Simulation summary

With r²SCAN, we obtain for RuPdPt2 intermetallic (space group P4/mmm) an atomic volume of 14.7 Å³/atom.

With r²SCAN, we obtain for La3Cu8Zn intermetallic (space group P3m1) an atomic volume of 17.1 Å³/atom.

With r²SCAN, we obtain for AgCuF3 (silver copper fluoride) (space group C2/m) an atomic volume of 12.8 Å³/atom.

Calculations on NiSbBO5 (space group C2/c) with r²SCAN+U yield an atomic volume of 10.0 Å³/atom.

With r²SCAN, we obtain for Mg3Ni2AuIn3 intermetallic (space group P-62m) an atomic volume of 17.7 Å³/atom.

With r²SCAN+rVV10, we obtain for Tl3Pb2BiSe6 (thallium lead bismuth selenide) (space group C2/m) an atomic volume of 28.3 Å³/atom.

With r²SCAN, we obtain for Ti4Co5Al intermetallic (space group P4/mmm) an atomic volume of 13.0 Å³/atom.

Calculations on Sr2AcTaN4 (strontium actinium tantalum nitride) (space group Pmn2_1) with r²SCAN yield an atomic volume of 20.2 Å³/atom.

With r²SCAN, we obtain for NaAlSiS4 (space group Cmcm) an atomic volume of 22.2 Å³/atom.

Calculations on UGa2 (space group P6/mmm) with r²SCAN yield an atomic volume of 21.3 Å³/atom. Experiment gives UGa2 (P6/mmm) a volume of 20.52 Å³/atom (diffraction).

Calculations on TaSbO5 (space group P2_1/m) with r²SCAN yield an atomic volume of 17.4 Å³/atom.

Calculations on K2BaCd2O4 (potassium barium cadmium oxide) (space group C2/m) with r²SCAN yield an atomic volume of 19.9 Å³/atom.

Calculations on ZnIrTaO6 (zinc iridium tantalum oxide) (space group P4_2nm) with r²SCAN yield an atomic volume of 11.1 Å³/atom.

With r²SCAN+U, we obtain for Bi2MgMnO6 (bismuth magnesium manganese oxide) (space group P2_1/c) an atomic volume of 11.7 Å³/atom.

With r²SCAN+rVV10, we obtain for Au5Sn2Sb2 (space group C2/m) an atomic volume of 23.6 Å³/atom.

Calculations on NiPt2Si4 (nickel platinum silicide) (space group R-3m) with r²SCAN yield an atomic volume of 14.9 Å³/atom.

Calculations on C10H14Cl2N8O3 (space group P-1) with r²SCAN+rVV10 yield an atomic volume of 10.0 Å³/atom.

With r²SCAN, we obtain for Mg2Zn3 intermetallic (space group Cmce) an atomic volume of 17.5 Å³/atom.

Calculations on RbNTeO3F4 (space group P-1) with r²SCAN yield an atomic volume of 16.1 Å³/atom. Measurements on RbNTeO3F4 (P1) find a volume of 16.37 Å³/atom (diffraction).

With r²SCAN+rVV10, we obtain for CsAgZnCl4 (cesium silver zinc chloride) (space group P2_1/m) an atomic volume of 27.0 Å³/atom.

Calculations on BaSn2I6 (barium tin iodide) (space group R-3m) with r²SCAN+rVV10 yield an atomic volume of 44.0 Å³/atom.

With r²SCAN, we obtain for Y3ScRh intermetallic (space group C2/m) an atomic volume of 28.3 Å³/atom.

With r²SCAN+rVV10, we obtain for C5H4ClNO (space group Fdd2) an atomic volume of 10.9 Å³/atom. As measured, C5H4ClNO (Fdd2) has a volume of 11.65 Å³/atom (298 K, diffraction).

With r²SCAN+rVV10, we obtain for Sr3Pt2Sb4 (strontium platinum antimonide) (space group C2/m) an atomic volume of 27.4 Å³/atom.